[HSE06+D3] rhombohedral tetraboron carbide: optical permittivity ε_opt = 7.23
[DFT-PBEsol] InSb₂Se₄Br [C2/m, monoclinic]: formation energy from the elements = -0.4 eV/atom
[PBEsol with ACBN0's U's] monoclinic Sr₂CaWO₆, r2SCAN-optimized structure: calculated band gap = 4.3 eV [lab value: band gap 3.51 eV (double perovskite, powder, optical gap quoted from earlier work)]
[AM05] spinel ZnCr₂Se₄: net magnetic moment μ = 0.9 Bohr magnetons per atom [lab value: saturation moment per atom 0.8571 μB (spinel, 2 K, magnetisation)]
[revPBE+D3] langasite-type calcium tantalum gallium silicate: volume per atom = 12 Å³/atom [lab value: volume 12.34 Å³/atom (293 K, diffraction)]
[revTPSS] niobium(III) nitride (NbN) [Fm3̄m, cubic]: elastic tensor component C33 = 732 GPa, elastic tensor component C44 = 73.0 GPa, elastic tensor component C66 = 73.0 GPa [lab value: C44 117 GPa (295 K, neutron scattering)]
[DFT-r2SCAN] AgSbO3 [Fd-3m]: formation energy from the elements = -1.2 eV/atom
[AM05] Nd₁₀OSe₁₄ [I4₁/acd, tetragonal]: volume per atom = 25 Å³/atom [lab value: volume 25.10 Å³/atom (293 K, diffraction)]